Calculations on a neutral Ga vacancy in ordered TiGa<sub>0.5</sub>Al<sub>0.5</sub> (space group Cmmm) (supercell size: 32 atoms) with DFT (PBE) yield a density of states N(E) averaged over approximately E<sub>F</sub> ± 0.4 eV of 0.884 states/eV per atom.
Calculations on a 2D slab of MoSSe (space group Pm) (1 monolayer) with DFT-LDA (remark: doubtful) yield an E<sub>vac</sub> − E<sub>CBM</sub> of 4.4 eV.
Calculations on Zn<sub>2</sub>Hg<sub>2</sub>S<sub>3</sub>Se (space group Pmm2) with PBEsol+D3(BJ) (remark: doubtful: it includes the strain energy of another functional's geometry) yield an E<sub>form</sub> of -0.5 eV/atom.
With DFT (PBE), we obtain for Hg2ZnTeS2 (space group Imm2) an atomic volume of 27 Å^3/atom.
Calculations on Sc<sub>2</sub>In<sub>2</sub>AlGa<sub>3</sub>O<sub>12</sub> (space group R3) with SevenNet-0 (machine-learned potential) yield a shear modulus (VRH average) of 66.63 GPa, an aggregate Young's modulus Y (VRH) of 176.0 GPa, a C<sub>11</sub> of 294.7 GPa, a C<sub>12</sub> of 148.9 GPa, a C<sub>13</sub> of 98.61 GPa and a C<sub>33</sub> of 220.8 GPa.
With r²SCAN+rVV10, we obtain for ordered MgS<sub>0.8</sub>Te<sub>0.2</sub> (space group I-4m2) a calculated energy gap of 2.2 eV.
Experimentally, ScPdSb (F-43m) has a band gap of 0.23 eV. With DFT (PBEsol), we obtain for half-Heusler ScPdSb (space group F-43m) a calculated widest DOS gap near the Fermi level E<sub>F</sub> of 0.289 eV and a calculated gap between the highest occupied and lowest unoccupied levels of 0.289 eV.
Calculations on a (11-20)-oriented surface of PtAg<sub>3</sub>Cu<sub>4</sub> (space group R3m) (film thickness 5.4 Å) with DFT (PBEsol) yield a surface energy γ of 1.5 J m-2.
With DFT (PBEsol), we obtain for a (11-20)-oriented surface of ordered Mg<sub>0.4</sub>Zn<sub>0.6</sub>S (space group R3m) (film thickness 7.7 Å) a surface energy γ of 0.5 J m-2.
Calculations on a (11-20)-oriented surface of GeSi<sub>2</sub>C<sub>2</sub>Sn (space group P3m1) (film thickness 3.5 Å) with r2SCAN meta-GGA yield a surface energy γ of 0.9 J m-2.
When undoped LiGe2N3 (Cmc21) is measured, the band gap is 4.16 eV. With WC, we obtain for a neutral native Li interstitial in LiGe<sub>2</sub>N<sub>3</sub> (space group Cmc2<sub>1</sub>) (supercell size: 36 atoms) a calculated widest DOS gap near the Fermi level E<sub>F</sub> of 2.908 eV and a calculated gap between the highest occupied and lowest unoccupied levels of 0.000 eV.
Calculations on substitutional Sn on the B site (site 1 of 2) in BN (boron nitride) (space group P-6m2) (sublattice concentration 1/18) with rev-vdW-DF2 yield a substitutional energy of 6.8 eV.
Calculations on Ge<sub>3</sub>C (space group Cm) with r2SCAN meta-GGA yield a density of states N(E) averaged over approximately E<sub>F</sub> ± 0.4 eV of 0.099 states/eV per atom.
With DFT (PBE), we obtain for a sheet of Ga2SeS (remark: doubtful) an E<sub>vac</sub> − E<sub>CBM</sub> of 4.2 eV.
With r²SCAN+D4, we obtain for BaMg<sub>2</sub>N<sub>2</sub> (space group P2/m) a density of states N(E) averaged over approximately E<sub>F</sub> ± 0.2 eV of 0.207 states/eV per atom.
With DFT (PBEsol), we obtain for a (100) film of NiSi (about 10 Å thick, with Al for the outermost Si) a mean NN distance of 2.278 Å, a thickness excluding van der Waals radii of 9.374 Å and a first-neighbor distance from a substitutional site to the film's host atoms of 2.334 Å.